DFT results

PBE+D3(BJ) gives a freestanding sheet of Hf2ZrS6 (space group R-3, No. 148) (1-layer) a cleaving energy of 0.40 J/m².
PBE gives a (101)-oriented SrNi2Ge2 surface (space group I4/mmm, No. 139) (3.8 Å thin film) a D(E) averaged from about 0.2 eV below to about 0.2 eV above EF of 0.385 states/eV per atom.
PBE gives a (010)-oriented ordered ScSbSe0.5Te2.5 surface (space group Cm, No. 8) (8.0 Å thin film) an ionization potential of 4.78 eV.
WC predicts that a (010)-oriented Ge2Sc2SeTe4 surface (space group Cm, No. 8) (8.6 Å thin film) has an E_vac − E_CBM of 3.90 eV.
PBEsol predicts that Ir2RuFe6Ni3 (space group Cmmm, No. 65) has a cell volume per atom of 11.7 A^3/atom.
PBEsol predicts that the (11-20) surface of CoPdNi (space group P3m1) (6.5 Å film) has an average nearest-neighbor distance of 2.394 Å, a distance between the top and bottom atomic planes of the slab of 5.402 Å and a smallest interatomic separation of 2.313 Å.
PBE+D3(BJ) predicts that molybdenum-site antimony (SbMo) (next to 2 Mo, 2 Se and 4 Te) in MoSeTe (space group Pm, No. 6) (25% Sb substitution) has a cell parameter a of 6.117 Å, a lattice parameter b of 3.391 Å, an average distance from the dopant site to its 8 nearest neighbors of 2.971 Å and a relative change in volume per atom of 3.284 %.
WC gives a (100)-oriented film of Nb2Mo3 (~13 Å slab cut parallel to {211} of the cubic parent structure, with Ta occupying the outermost Mo sites) a D(E) averaged from about 0.2 eV below to about 0.2 eV above EF of 0.866 states/eV per atom.
revPBE+D3(BJ) predicts that a neutral lithium interstitial defect (Li_i) in 2H-GaP (36-atom supercell) has a calculated largest energy gap near the Fermi level of 1.306 eV and a calculated HOMO-LUMO gap of 0.000 eV. When GaP (P63mc) is measured, the band gap is 2.19 eV (nanostructure, film, 10 K, photoluminescence excitation).
RPBE predicts that VCr (space group Pm-3m, No. 221) has a D(E) averaged from about 0.4 eV below to about 0.4 eV above EF of 0.895 states/eV per atom.
PBEsol gives antimony-site lead (PbSb) in C1b MnPtSb (on 1 of 8 sublattice sites) (remark: doubtful: it includes the strain energy of another functional's geometry) a substitutional energy of 0.84 eV.
LDA predicts that a (110)-oriented film of PbSe (thickness ≈ 9 Å) has an ionization potential of 4.94 eV.